Calculated properties

crystal & case & theory & volume [Å³/atom] & experimental value \\
\hline
open-framework Si (Si24) & at a pressure of 4 GPa & GGA-PBE & 21 & Si (Fd-3m) at ambient pressure: volume = 20.02 Å³/atom (diffraction) \\